* In₂ScAlN₄ in Pm, monoclinic, O incorporated on the N sublattice (next to 3 In and 1 Sc), 6.25% O-doped: PBEsol unit-cell parameter a 5.879 Å, b lattice parameter 3.381 Å, c 5.918 Å, average distance from the dopant site to its 4 nearest neighbors 2.138 Å, ΔV/V (per-atom volumes) 0.552 %
* PtFe in C2/m, monoclinic, neutral Pt monovacancy, 32-atom cell, Fe-rich growth conditions: PBEsol (remark: doubtful: it includes the strain energy of another functional's geometry) E_f 2.71 eV
* TiSnS₂TeSe, 2D slab: HSEsol (remark: doubtful: this k-mesh is coarse for a metal) workfunction 5.70 eV
* CuIrO₃ in R-3c, rhombohedral: PBE V/N 10.7 A^3/atom
* cubic titanium(II) hydride: r²SCAN V/N 7.1 A^3/atom [experimental value: volume 7.25 Å³/atom (diffraction)]
* ZnGaAl in R-3m, rhombohedral: PBEsol V/N 17.6 A^3/atom
* tellurium (Te) in Pm-3m, cubic, neutral interstitial O atom, vs. pure elements, 32 atoms/cell: PBE E_f 0.14 eV
* rock-salt titanium(III) nitride, (110) surface plane, film thickness 17.8 Å: PBE workfunction 3.12 eV [experimental value: TiN (Fm-3m): work function 3.75 eV]
* Sn3SSe5, P substituting for Se (site 4 of 5) in a sheet, 1 in 15: HSE06 calculated largest energy gap near the Fermi level 0.931 eV, calculated gap between the highest occupied and lowest unoccupied levels 0.278 eV, largest on-site spin moment 0.195 Bohr magnetons
* Ca₃TiCBi₂ in P-6m2, hexagonal, Ge incorporated on the Bi sublattice, 1 out of 8: r²SCAN energy of substitution 0.48 eV
* CaPd₂Ge₂ in I4/mmm, tetragonal, (100) surface plane, film thickness 4.4 Å: LDA density of electronic states g(E) within roughly 0.2 eV on either side of the Fermi level 0.739 states/eV per atom
* rock-salt sodium bromide, (110) surface plane, film thickness 6.3 Å: PBEsol γ_surf 0.31 J/m2 [experimental value: NaBr (Fm-3m): surface energy 0.178 J/m² ((001) face, extrapolated to 0 K, cleavage or contact angle)]
* Ga3P3H2 in R3m, sheet, 1 layer: HSE06 calculated band-gap energy 2.21 eV
* WPt in P4/mmm, (101) surface, 11.4 Å film: PBEsol workfunction 5.32 eV
* rock-salt tantalum(IV) carbide: PET-OMat-S (machine-learned potential) V/N 11.2 A^3/atom [experimental value: volume 11.04 Å³/atom (diffraction)]
* In₂SeS in Cm, monoclinic, 2D slab, number of layers: 1: HSE06@PBE calculated band-gap energy 2.52 eV
* NbNO in C2/m, monoclinic: vdW-DF-cx formation energy from the elements -2.03 eV/atom
* K₂NaScF₆ in P4/mmm, tetragonal: PET-MAD-S 1.6 (machine-learned potential) V/N 15.1 A^3/atom [experimental value: K2NaScF6 (Fm-3m): volume 15.20 Å³/atom (diffraction)]
* HgZn3S4 in Cm, (010) surface, 9.6 Å film: LAK IP 6.26 eV
* GaBNP in P-6m2, hexagonal, O incorporated on the N sublattice, 1 out of 9: RPBE+D3 calculated gap between the highest occupied and lowest unoccupied levels 0.000 eV
* BaSr₄Ta₂Nb₂O₁₅ in P3m1, trigonal: vdW-DF hole effective mass mh* harmonically averaged over directions 1.473 m_0
* wolframite-type scandium orthoniobate in P2/c, monoclinic: HSE06 calculated band-gap energy 5.16 eV [experimental value: band gap 4.8 eV (monoclinic wolframite-type, powder, UV-vis diffuse reflectance)]
* NbWS2Se2 in P-6m2, Br substituting for Se, 25% Br: PBE+D3(BJ) unit-cell parameter a 3.265 Å, c 12.49 Å, average distance from the dopant site to its 3 nearest neighbors 2.631 Å, ΔV/V (per-atom volumes) 0.372 %
* SnGeO₄ in Cmmm, orthorhombic, (010) surface plane, film thickness 13.1 Å: PBEsol IP 7.47 eV